Calculated properties

| Formula | Symmetry | System | Theory | Remark | Result | lab value |
|---|---|---|---|---|---|---|
| TiSiC2 | #156 | - | DFT (PBEsol) | - | computed largest energy gap near the Fermi level 0.671 eV; computed HOMO-LUMO energy gap ΔEHL 0.671 eV | - |
| Bi3V3N8 (bismuth vanadium nitride) | #6 | - | DFT (PBE) | - | computed largest energy gap near the Fermi level 0.746 eV; computed HOMO-LUMO energy gap ΔEHL 0.746 eV | - |
| Sc2InAlO6 (scandium indium aluminum oxide) | #146 | neutral O self-interstitial (O_i), 40-atom host supercell | DFT (PBEsol) | - | computed largest energy gap near the Fermi level 3.752 eV; computed HOMO-LUMO energy gap ΔEHL 3.752 eV | - |
| Bi2InSbTe6 | - | two-dimensional (2D) nanosheet | DFT (r2SCAN) | - | computed largest energy gap near the Fermi level 0.755 eV; computed HOMO-LUMO energy gap ΔEHL 0.755 eV | - |
| copper chromium disulfide | #160 | - | DFT (r2SCAN) | - | computed largest energy gap near the Fermi level 0.516 eV; computed HOMO-LUMO energy gap ΔEHL 0.516 eV | CuCrS2 (R3m): band gap 0.83 eV (nanostructure, UV-vis-NIR absorption) |
| Pb2ZnO3 (lead zinc oxide) | #99 | - | DFT (r2SCAN) | - | computed largest energy gap near the Fermi level 1.912 eV; computed HOMO-LUMO energy gap ΔEHL 1.912 eV | - |
| W2MoS5Te | #8 | - | PBE0@PBE | - | computed largest energy gap near the Fermi level 2.116 eV; computed HOMO-LUMO energy gap ΔEHL 2.116 eV | - |
| HfTi3O8 (hafnium titanium oxide) | #71 | Bi at the Ti position (Bi_Ti) (site 2 of 2), 1 in every 9 substituted | DFT (r2SCAN) | doubtful | computed largest energy gap near the Fermi level 0.695 eV | - |
| InGa5Te6 | Cm | neutral Ga vacancy (site 5 of 5), 36-atom cell | r²SCAN+D3(BJ) | - | computed largest energy gap near the Fermi level 0.313 eV; computed HOMO-LUMO energy gap ΔEHL 0.000 eV | - |
| beta-H2CdO2 | - | Ag at the Cd position (Ag_Cd), x_Ag = 25% | r²SCAN+rVV10 | - | computed largest energy gap near the Fermi level 0.832 eV; computed HOMO-LUMO energy gap ΔEHL 0.042 eV | H2CdO2 (P-3m1): band gap 4.45 eV (nanostructure, 40 nm, optical absorption) |
| Cu3PS4 | Pmn21 | neutral H interstitial, 32-atom cell | HSEsol | doubtful: the run may have ended in a false, metastable or unconverged electronic or spin state | computed largest energy gap near the Fermi level 0.896 eV; computed HOMO-LUMO energy gap ΔEHL 0.000 eV; net spin magnetic moment per cell 0.253 μ_B; largest atomic spin magnetic moment 0.039 μ_B | - |
| WSeTe | - | P substituting for Se in a sheet, 1 in 12 | hybrid DFT (HSE06) | - | computed largest energy gap near the Fermi level 0.890 eV; computed HOMO-LUMO energy gap ΔEHL 0.777 eV; net spin magnetic moment per cell 1 μ_B; largest atomic spin magnetic moment 0.196 μ_B | - |
| Ta3NbO10 | Amm2 | As substituting for O (site 3 of 6), 1 in 20 | PBE0 | - | computed largest energy gap near the Fermi level 2.694 eV; computed HOMO-LUMO energy gap ΔEHL 2.694 eV; net spin magnetic moment per cell 1 μ_B; largest atomic spin magnetic moment 0.389 μ_B | - |
| Li5Cl4Br | #71 | neutral Cl self-interstitial (Cl_i), 30-atom host supercell | HSE06@PBE | - | computed largest energy gap near the Fermi level 4.296 eV; computed HOMO-LUMO energy gap ΔEHL 1.655 eV; net spin magnetic moment per cell 1 μ_B; largest atomic spin magnetic moment 0.214 μ_B | - |
| TiO2-II | Pbcn | N substituting for O, 1 in 16 | DFT (r2SCAN) | - | computed largest energy gap near the Fermi level 1.479 eV; computed HOMO-LUMO energy gap ΔEHL 1.479 eV | TiO2 (Pbcn): band gap 3.18 eV (powder, nanostructure, valence-loss EELS and UV-VIS diffuse reflectance) |
| In4TeSeS2 | - | neutral Te-on-S antisite (site 1 of 2) in a sheet, 32-atom cell | HSE06@PBE | - | computed largest energy gap near the Fermi level 2.094 eV; computed HOMO-LUMO energy gap ΔEHL 2.094 eV | - |
| W4Se7Te | Cm | neutral Se vacancy (site 3 of 7), 24-atom cell | DFT (r2SCAN) | - | computed largest energy gap near the Fermi level 0.551 eV; computed HOMO-LUMO energy gap ΔEHL 0.551 eV | - |
| Ba2ZnO3 (barium zinc oxide) | #15 | - | HSE06@PBE | - | computed largest energy gap near the Fermi level 4.561 eV; computed HOMO-LUMO energy gap ΔEHL 4.561 eV | - |
| MgZn4O5 (magnesium zinc oxide) | #160 | - | DFT (LDA) | - | computed largest energy gap near the Fermi level 0.919 eV; computed HOMO-LUMO energy gap ΔEHL 0.919 eV | Zn0.8Mg0.2O (alloy, wurtzite, P63mc): optical gap 3.75 eV (film, 300 K, nominal composition, Mg fraction 0.1725 by EDX, Tauc plot of absorption) |
| Zn2Sn3O8 | P63mc | neutral O vacancy (next to 3 Sn), 26-atom cell | DFT (PBEsol) | - | computed largest energy gap near the Fermi level 0.717 eV; computed HOMO-LUMO energy gap ΔEHL 0.717 eV | - |
| Ge3SiO8 | #71 | neutral O monovacancy (V_O) (site 1 of 3), 36-atom host supercell | WC | - | computed largest energy gap near the Fermi level 1.393 eV; computed HOMO-LUMO energy gap ΔEHL 1.393 eV | - |
| potassium hexafluorogermanate | #147 | neutral F monovacancy (V_F), 27-atom host supercell | HSE03 | - | computed largest energy gap near the Fermi level 4.152 eV; computed HOMO-LUMO energy gap ΔEHL 2.118 eV; net spin magnetic moment per cell 1 μ_B; largest atomic spin magnetic moment 0.355 μ_B | - |
| zincblende aluminum phosphide | - | neutral P monovacancy (V_P), 54-atom host supercell | hybrid DFT (HSE06) | - | computed largest energy gap near the Fermi level 1.412 eV; computed HOMO-LUMO energy gap ΔEHL 0.000 eV; largest atomic spin magnetic moment 0.045 μ_B | undoped AlP (F-43m): band gap 2.4 eV (300 K) |
| Bi3SbS6 | - | neutral Bi monovacancy (V_Bi) (site 3 of 3) in a sheet, 30-atom host supercell | r²SCAN+D4 | - | computed largest energy gap near the Fermi level 0.631 eV | - |